Calculated properties

Compound & Space group & Case & Functional & Cell volume per atom [Å³/atom] & expt. \\
\hline
Cs2H2FI3 & Fmm2 & - & HSE06 & 41.1 & - \\
ordered In$_{0.5}$Ga$_{0.5}$Se & P3m1 & - & vdW-DF3-opt1 & 26.4 & - \\
SrMgSi & Pnma & - & r2SCAN & 25.4 & - \\
Cd$_{3}$ZnSTe$_{3}$ & R3m & - & LDA & 29.6 & - \\
Pt3Au6Zn2Hg & Cmm2 & - & r2SCAN & 16.6 & - \\
ordered Si$_{0.5}$Ge$_{0.5}$ & Amm2 & - & LDA & 20.6 & - \\
Ti$_{2}$V$_{2}$Ir & I4/mmm & - & LAK & 15.0 & - \\
Ag$_{2}$Te$_{2}$Se & C2/m & - & PET-MAD-S 1.6 (machine-learned potential) & 26.7 & - \\
1T-stannic selenide & P$\bar{3}$m1 & +4.5% uniaxial strain parallel to [11$\bar{2}$0] & HSE06+D3(BJ) & 25.2 & unstrained SnSe2 (P-3m1): volume = 25.64 Å³/atom (diffraction) \\
Rb$_{2}$AgNbO$_{4}$ & I$\bar{4}$2m & - & SevenNet-l3i5+D3(BJ) (machine-learned potential) & 20.7 & - \\
barium zinc oxysulfide & P3m1 & - & LC-ωPBE & 21.1 & BaZnOS (Cmcm): volume = 19.47 Å³/atom (240 K, diffraction) \\
TaSi & Pnma & - & r2SCAN & 15.2 & - \\